crystal, space group, system, functional, remark, result, experiment
Hf1 S2 Se2 Zr1, #8, "+2.25% uniaxial strain along [001], other dimensions held", HSE06, -, theoretical electronic band gap 1.2 eV, -
Co1 Ge2 Ni3 Si2, #6, -, SevenNet-l3i5 (machine-learned potential), -, atomic volume 13 Å³ per atom, -
TiSiO4, I-4, -, PBEsol, doubtful, hole effective mass mh* harmonically averaged over directions 1.624 m_e, -
Cu3Ni, Pm-3m, -, EAM (force field), -, atomic volume 12 Å³ per atom, -
Cd2 Mg1 Se4 Zn1, #82, -, PBEsol, doubtful: it includes the strain energy of another functional's geometry, formation energy -0.7 eV per atom, -
osbornite (TiN), -, -, LAK, -, atomic volume 10 Å³ per atom, volume 9.51 Å³/atom (diffraction)
Tl3Mg, P63/mmc, -, PBEsol, -, atomic volume 26 Å³ per atom, -
Al4 Cd1 Mg1 O8, #216, -, LDA, -, theoretical electronic band gap 3.5 eV, -